Au1 Mg1 Na4 [I422] by MS2 (remark: doubtful: it includes the strain energy of another functional's geometry) -> E_f -0.07 eV per atom
Al8 Mo1 Ti3 [Imm2], -3% uniaxial strain along [100] by PBEsol -> DOS near EF (about ±0.4 eV) 0.549 states/eV per atom, elastic strain energy 5.159 meV/atom, applied uniaxial stress (σ > 0 for tension) -3.806 GPa
indium oxide bromide (InOBr) [Pmmn], +3% uniaxial strain along [010] by HSE06@PBE -> theoretical Eg 2.90 eV
N2 O1 Zr2 [I4/mmm] by SevenNet-0 (machine-learned potential) -> volume per atom 18.3 Å³ per atom
Ag2 F4 Mn1 O1 [Cmcm] by r2SCAN -> net magnetic moment μ 0.41 μB/atom
high cristobalite (silicon(IV) oxide), at 1.5 GPa by rev-vdW-DF2 -> volume per atom 17.1 Å³ per atom; vs expt.: SiO2 (Fd-3m) at ambient pressure: volume 15.04 Å³/atom (diffraction)
Ge1 Si2 [P-3m1], -1% biaxial strain in the (0001) plane by PBEsol -> lowest optical phonon frequency at Γ (imaginary shown as negative) 72.72 cm⁻¹
Ge2 Te5 Y2 [P-3m1], -1% uniaxial strain along [1-100] by rev-vdW-DF2 -> theoretical Eg 0.90 eV